With GW (G₀W₀@LDA), we obtain for HfO2 (space group P42/nmc, No. 137) (-3.6% (100) biaxial strain) a calculated direct band gap of 6.287 eV. Measurements on unstrained HfO2 (monoclinic, P21/c) find a smallest direct gap of 5.61 eV (powder, 300 K, diffuse reflectance).
With HSE06@PBE, we obtain for KAgO (space group I4/mmm, No. 139) a calculated direct band gap of 2.906 eV.
Calculations on LaPb2NbO6 (space group Amm2, No. 38) (-1.5% (001) biaxial strain) with DFT-PBE yield a calculated direct band gap of 2.883 eV.
Calculations on ordered Sn0.5Ge0.5Se (space group Pmn21, No. 31) with LDA (VWN) yield a calculated direct band gap of 0.761 eV.
Calculations on Ga2AlN3 (space group Cmc21, No. 36) with PBE+D3(BJ) yield a calculated direct band gap of 2.659 eV. As measured, Ga2AlN3 (alloy, P63mc) has a band gap of 4.09 eV (film, photoluminescence peak).
With PBE0@PBE, we obtain for perovskite BaZrS3 (space group Pnma, No. 62) (+3% (010) biaxial strain, out-of-plane dimension fixed) a calculated direct band gap of 2.754 eV. Experiment gives unstrained BaZrS3 (distorted perovskite, Pnma) a band gap of 1.7 eV (powder, photoluminescence and diffuse reflectance).
With DFT-PBEsol, we obtain for Pb2SnTiO6 (space group P4/mmm, No. 123) a calculated direct band gap of 1.823 eV.
Calculations on a sheet of WTe2 (+1% biaxial strain in its plane) with HSE06@PBE yield a calculated direct band gap of 1.510 eV.
With PBE0@PBE, we obtain for α-LiGaO2 (uniaxial strain ε = +2.4% along [11-20]) a calculated direct band gap of 6.379 eV. Experiment gives unstrained LiGaO2 (Pna21) a band gap of 5.6 eV (powder, optical band gap).
Calculations on cubic ScN with DFT-HSE06 yield a calculated direct band gap of 2.012 eV. Experimentally, it has a smallest direct gap of 2.1 eV (rock-salt).
With HSE06@PBE, we obtain for CdInAlO4 (space group Imma, No. 74) a calculated direct band gap of 2.828 eV.
With DFT-HSE06, we obtain for Cs4BiSbCl12 (space group P-3m1, No. 164) a calculated direct band gap of 1.579 eV.
Calculations on ordered Cd0.75Zn0.25Te0.5Se0.5 (space group Cmm2, No. 35) (+0.5% (010) biaxial strain) with PBE0@PBE yield a calculated direct band gap of 1.919 eV.
Calculations on ordered In0.25Ga0.75Se0.5S0.5 (space group P3m1, No. 156) with HSE06@PBE yield a calculated direct band gap of 1.687 eV.
With DFT-PBEsol, we obtain for tetragonal BaTiO3 a calculated direct band gap of 2.200 eV. When BaTiO3 (P4mm) is measured, the smallest direct gap is 3.05 eV (298 K, optical absorption).
With GW (G₀W₀@PBE), we obtain for Al3PAs2 (space group I-4m2, No. 119) a calculated direct band gap of 2.508 eV.
Calculations on TiO2 (space group P42/nmc, No. 137) (fixed HfO2 cell) with DFT-r2SCAN yield a calculated direct band gap of 2.479 eV. Experimentally, unstrained TiO2 (anatase, I41/amd) has a smallest direct gap of 3.98 eV (experiment quoted from earlier work).
With PBE+D4, we obtain for ordered Hg0.5Zn0.5Te (space group P-4m2, No. 115) a calculated direct band gap of 0.223 eV.
With HSE06@PBE, we obtain for In2SiGeO7 (space group Cm, No. 8) a calculated direct band gap of 4.273 eV.
With DFT-PBE, we obtain for Hf3SiO8 (space group Immm, No. 71) ([010] axis strained by +1.6%, remaining dimensions unchanged) a calculated direct band gap of 2.710 eV.
Calculations on KNaSbNbO6 (space group F-43m, No. 216) (-1.5% (110) biaxial strain) with GW (G₀W₀@PBE) yield a calculated direct band gap of 4.096 eV.
With PBE+D3(BJ), we obtain for Bi2SeTe2 (space group C2/m, No. 12) (remark: doubtful: the gap is so narrow that the bands may be crossed or inverted) a calculated direct band gap of 0.132 eV. In experiments on Bi2SeTe2 (R-3m), the band gap is 0.3 eV (n-type).
Calculations on PbSnO3 (space group P4mm, No. 99) with GW (G₀W₀@PBE) yield a calculated direct band gap of 3.597 eV. Measurements on PbSnO3 (Fd-3m) find a band gap of 2.8 eV (powder, UV-vis diffuse reflectance).
With HSE06@PBE, we obtain for ordered In0.5Al0.5P (space group P3m1, No. 156) a calculated direct band gap of 2.347 eV. Experiment gives In0.5Al0.5P (alloy, F-43m) a smallest direct gap of 2.61 eV (film, 6e+17 carriers per cm³, p-type cladding layer in laser structure, photoreflectance).
With DFT-PBE, we obtain for a sheet of HfSn3Se6S2 (+0.75% biaxial strain in its plane) a calculated direct band gap of 0.323 eV.
With PBE0, we obtain for marshite (CuI) (-1.5% (111) biaxial strain) a calculated direct band gap of 2.920 eV. In experiments on unstrained CuI (γ, F-43m), the band gap is 3.1 eV (direct).
With GW (G₀W₀@LDA), we obtain for NaCl-type LiH a calculated direct band gap of 4.644 eV.
With DFT-PBEsol, we obtain for ordered Hf0.5Zr0.5O2 (space group Pc, No. 7) (uniaxial strain ε = -0.8% along [001]) a calculated direct band gap of 4.194 eV.
With GW (G₀W₀@PBE), we obtain for ordered InGa0.5Al0.5O3 (space group P-6m2, No. 187) a calculated direct band gap of 3.386 eV.
With GW (G₀W₀@PBE), we obtain for YTaO4 (space group P-4m2, No. 115) a calculated direct band gap of 4.040 eV. In experiments on YTaO4 (C2/c), the optical gap is 5.0 eV (single crystal, absorption edge from Tauc plots of polarized transmittance).
Calculations on NiCO3 (space group R-3c, No. 167) with DFT (LDA) yield a calculated direct band gap of 1.155 eV.
Calculations on WMoSe4 (space group P-3m1) with optB88-vdW yield a calculated direct band gap of 1.250 eV. In the lab, WMoSe4 (alloy, P63/mmc) shows a smallest direct gap of 1.56 eV (optical absorption at room temperature).